DFT results

Zr<sub>2</sub>Ni<sub>3</sub> [No. 64] by OFR2 -> average volume per atom 15.0 Å3/atom
LaMnO3 [Pm-3m] by PET-OMat-S (machine-learned potential) -> average volume per atom 12.2 Å3/atom [lab value: LaMnO3 (Pnma): volume = 12.14 Å³/atom (diffraction)]
ordered Mg<sub>0.2</sub>Cd<sub>0.4</sub>Zn<sub>0.4</sub>O [No. 119], +1.6% biaxial strain in the (001) plane by SCAN+rVV10 -> average volume per atom 13.4 Å3/atom
Ni<sub>2</sub>AgIn<sub>4</sub> [No. 166] by DFT-PBEsol -> average volume per atom 19.5 Å3/atom
SrCd2InGe [I4mm] by DFT-r2SCAN (remark: doubtful) -> average volume per atom 25.6 Å3/atom
Sr<sub>2</sub>ZnPBi [No. 36] by DFT-r2SCAN -> average volume per atom 29.2 Å3/atom
ordered Fe<sub>2</sub>NiIn<sub>0.5</sub>Ga<sub>0.5</sub> [No. 115] by DFT-PBEsol -> average volume per atom 12.2 Å3/atom
La<sub>2</sub>O<sub>3</sub> [No. 62], +1% biaxial strain in the (100) plane by PET-OMat-S+D3(BJ) (machine-learned potential) -> average volume per atom 15.8 Å3/atom [lab value: unstrained La2O3 (Ia-3): volume = 18.62 Å³/atom (diffraction)]
Co<sub>15</sub>AgSn<sub>4</sub> [No. 123] by DFT-PBEsol -> average volume per atom 12.4 Å3/atom
Ti<sub>2</sub>Si [No. 140] by DFT-PBEsol -> average volume per atom 15.1 Å3/atom
Ta4VPd [Amm2], +2% uniaxial strain along [100] by DFT-PBEsol -> average volume per atom 16.4 Å3/atom
CaYSeS [No. 99] by DFT-HSE06 -> average volume per atom 23.1 Å3/atom
CdAs<sub>2</sub> [No. 98], +1.6% biaxial strain in the (100) plane by DFT-r2SCAN -> average volume per atom 25.7 Å3/atom
zinc-blende InP by r2SCANh -> average volume per atom 25.5 Å3/atom [lab value: volume = 25.41 Å³/atom (diffraction)]
V<sub>2</sub>Ir<sub>3</sub>Zn [No. 123], at 4.5 GPa by PET-MAD-S 1.6 (machine-learned potential) -> average volume per atom 13.4 Å3/atom
HfZr<sub>2</sub>TaSe<sub>8</sub> [No. 10] by r2SCAN+D3(BJ) -> average volume per atom 24.4 Å3/atom